Computed values

hexagonal CaCdOTe (P63mc, #186) | r2SCAN | formation enthalpy -1.6 eV per atom
cubic MgZrRhAl (F-43m, #216) | B3LYP | calculated minimum direct band gap 1.892 eV
cubic Cs2PdH6 (Fm-3m, #225) | LDA | Poisson's ratio (Voigt–Reuss–Hill average) 0.349 | longitudinal wave velocity of the polycrystalline aggregate 2.484 km/s | transverse wave speed c_T in a polycrystalline solid 1.196 km/s | Debye temperature (elastic) 152.2 K
tetragonal TaVNbRu (P4mm, #99) | r2SCAN | DOS within ~0.2 eV of E_F 0.601 states/eV per atom | average electron speed at the Fermi level 4.357 10⁵ m/s
PbO2 (I41/amd) | PBEsol | frequency of the lowest Γ-point optical mode (negative values denote imaginary frequencies) 84.31 1/cm
orthorhombic NiBiTe (Pmn21, #31) | BEEF-vdW | calculated energy band gap 0.0 eV
monoclinic CsNa2Sc3Se6 (Cm, #8) | HISS+SOC | calculated minimum direct band gap 3.068 eV
CaTlO6Br (P312) | PBEsol | modulus of rigidity (Hill average) 34.83 GPa | modulus of elasticity (Hill average) 92.39 GPa | elastic modulus C11 184.2 GPa | elastic modulus C12 113.3 GPa | elastic modulus C13 43.60 GPa
hexagonal Y3CdAl3Ge2 (P-62m, #189) | r2SCAN | room-temperature resistivity 67 μΩ cm
trigonal AlGa2P3Ge3S3 (P31m, #157) | rVV10 | formation enthalpy -0.4 eV per atom
zinc blende BAs, -3% strain applied along the [001] axis | r2SCAN (remark: without LO-TO splitting) | ω_max(Γ) 710 1/cm; vs lab value: unstrained BAs (zinc blende, F-43m): highest zone-centre phonon = 697.7 cm⁻¹ (single crystal, Raman spectroscopy)
rhombohedral ordered GeS0.2Se0.4Te0.4 (R3m, #160) | HSE06 | average electron effective mass 0.12 m_0
monoclinic PdNb2S4Se2 (C2/m, #12) | HSE06+D3(BJ) | calculated energy band gap 0.0 eV
monoclinic La6As2SbBi3 (C2/m, #12), at p = 6 GPa | HSE06 | DOS within ~0.4 eV of E_F 0.121 states/eV per atom
stannite Cu2CdSnS4 (I-42m), at 6 GPa | HSE06 | frequency of the lowest Γ-point optical mode (negative values denote imaginary frequencies) 51.86 1/cm
tetragonal Nb3HfCN3 (I4mm, #107) | PBEsol | volume per atom 11 Å3/atom
Sc2AgGa (P4/mmm) | SG4 | calculated energy band gap 0.0 eV
Ti3Cu4Sn2 (P-62m) | HSE06 | DOS within ~0.2 eV of E_F 0.398 states/eV per atom
rhombohedral SnPb4Se2Te3 (R3m, #160) | PBEsol | density 7.999 g/cm^3 | avg. NN distance r_NN 3.114 Å | a-axis length 4.438 Å | unit cell dimension c 54.34 Å | mean bond length between the Pb site and its 6 nearest neighbours 3.140 Å
orthorhombic VAg2 (Cmcm, #63) | HSE06 (remark: not the ground state; doubtful: the cell isn't fully relaxed) | volume per atom 18 Å3/atom
PbBi2SnO6 (R3) | r2SCAN | volume per atom 16 Å3/atom
rhombohedral ordered Ga0.4Sc0.4Al0.2N (R3m, #160), at p = 12 GPa | r2SCAN | frequency of the lowest Γ-point optical mode (negative values denote imaginary frequencies) 116.7 1/cm | ⟨ε_∞⟩ 7.732 | mean long-wavelength refractive index 2.781
tetragonal Sn8PbSi (I-4, #82) | GFN1-xTB (tight binding) | bulk modulus K 59 GPa
monoclinic HfIn (P21/m, #11) | PBEsol (remark: doubtful: it relaxed to a cell whose proportions differ from the given one's by over 8%) | volume per atom 21 Å3/atom